Q: What does GGA-PBE give for Ni6GaBi in Pmm2 (+4.5% biaxial strain parallel to (010), zero out-of-plane strain)?
A: The mean distance to the nearest neighbour is 2.568 Å, the shortest distance from Ni to its first shell of neighbours is 2.486 Å and the longest distance from Ni to its first shell of neighbours is 2.976 Å.

Task: estimate the r²SCAN result for NiNbO4 in P2/c (on the lattice of FeNbO4).
Answer: net moment 0.17 μB per atom

Task: estimate the r²SCAN result for LiPtIn2 in Fm-3m.
Answer: volume 17.5 Å³ per atom

Q: What does GFN1-xTB (tight binding) give for B5N2P3 in Imm2 (+3% biaxial strain parallel to (010), zero out-of-plane strain)?
A: The energy relative to the unstrained cell is 26.82 meV/atom and the mean in-plane stress, positive in tension is 14.19 GPa.

Q: What does GGA-PBEsol give for BaHg2Si2Se7 in Pc (under biaxial strain of +2% in the (001) plane)?
A: The longest distance from Hg to its first shell of neighbours is 2.686 Å and the strain normal to the (001) plane is -1.774 %.

Task: estimate the GGA-PBE result for ordered Si0.125Ge0.875 in P-43m (remark: without LO-TO splitting).
Answer: top optical phonon 360 cm⁻¹

Task: estimate the LDA result for Fe3SSe2 in P4/nmm (remark: doubtful: it includes the strain energy of another functional's geometry).
Answer: energy of formation -0.49 eV per atom

Q: What does WC give for V3Mn3Sn2 in P-6m2 (under biaxial strain of +1.6% in the (0001) plane)?
A: The density of states within about 0.2 eV of the Fermi level is 0.785 states/eV per atom, the spin polarisation near the Fermi level is 25.77 % and the largest spin moment on one atom is 1.227 μB.

Q: What does PBE+D3(BJ) give for ReMoS2Te2 in P3m1 (+2% biaxial strain parallel to (0001), zero out-of-plane strain)?
A: The calculated band gap is 0.00 eV.

Q: What does MACE-MPA-0 (machine-learned potential) give for RbScOSe in Pmm2 (remark: doubtful: it relaxed to a cell whose proportions differ from the given one's by over 8%)?
A: The shear modulus (Hill average) is 8.96 GPa, the Young's modulus (Hill average) is 24.93 GPa, the Poisson's ratio (Hill average) is 0.391, the longitudinal speed of sound in a polycrystal is 3.826 km/s, the transverse speed of sound in a polycrystal is 1.618 km/s and the elastic Debye temperature is 180.8 K.

Q: What does LDA give for Al2NP in R3m (under biaxial strain of +2.4% in the (0001) plane)?
A: The volume is 15.2 Å³ per atom.

Task: estimate the GGA-PBE result for In2GaP3 in Imm2 (-0.8% [010] uniaxial strain).
Answer: mean electron mass 0.08 electron masses

Q: What does GGA-PBE give for ordered In0.25Al0.75P in P3m1 (+3% biaxial strain parallel to (11-20), zero out-of-plane strain) (remark: doubtful)?
A: The mean electron mass is 0.40 electron masses.

Task: estimate the LDA result for Ti2CS2 in I4/mmm (on the lattice of Hf2CS2).
Answer: density of states within about 0.2 eV of the Fermi level 0.509 states/eV per atom

As measured, unstrained TiN (Fm-3m) has a volume of 9.49 Å³/atom (diffraction).
Q: What does GFN1-xTB (tight binding) give for rock-salt titanium nitride in Fm-3m (under biaxial strain of +2.4% in the (001) plane)?
A: The volume is 9.4 Å³ per atom.

Task: estimate the r²SCAN result for B2 nitinol in Pm-3m.
Answer: density of states within about 0.2 eV of the Fermi level 1.249 states/eV per atom and mean Fermi velocity 3.643 10⁵ m/s

Q: What does GGA-PBEsol give for PbCaTi2O6 in R3m?
A: The lattice constant a is 5.497 Å, the lattice constant c is 13.66 Å, the density is 6.120 g/cm³, the mean distance to the nearest neighbour is 1.989 Å, the shortest distance from O to its first shell of neighbours is 1.866 Å and the longest distance from O to its first shell of neighbours is 2.058 Å.

Q: What does LDA give for Si2GeC in P3m1?
A: The density of states at the Fermi level is 0.263 states/eV per atom and the mean Fermi velocity is 5.230 10⁵ m/s.

Measurements on In3AlP4 (alloy, P63mc) find a band gap of 2.05 eV (nanostructure, 300 K, cathodoluminescence).
Q: What does HSE06@PBE give for In3AlP4 in Cm (-0.8% uniaxial strain along [001])?
A: The calculated band gap is 1.84 eV.

Task: estimate the GGA-PBE result for NaZn3Al in P6/mmm.
Answer: volume 18.3 Å³ per atom

Task: estimate the revTPSS result for ordered Sn0.25Si0.75 in R-3m.
Answer: calculated band gap 0.00 eV

Task: estimate the SevenNet-l3i5 (machine-learned potential) result for Cr3Si-type Nb3Os (+2% axial strain along [001] at fixed cross-section).
Answer: energy relative to the unstrained cell 6.340 meV/atom and uniaxial stress, positive in tension 5.718 GPa

Q: What does GGA-PBE give for Ti3MoSi3Ge in Pm (+1.5% biaxial strain in the (001) plane)?
A: The lattice constant a is 5.093 Å, the lattice constant b is 3.684 Å, the lattice constant c is 6.961 Å, the density is 5.399 g/cm³, the mean distance to the nearest neighbour is 2.515 Å and the shortest distance from Mo to its first shell of neighbours is 2.580 Å.

Q: What does PBE+D3(BJ) give for Rb3HI2 in P4/mmm?
A: The lattice constant a is 4.980 Å, the lattice constant c is 11.44 Å, the density is 2.992 g/cm³ and the mean distance to the nearest neighbour is 3.268 Å.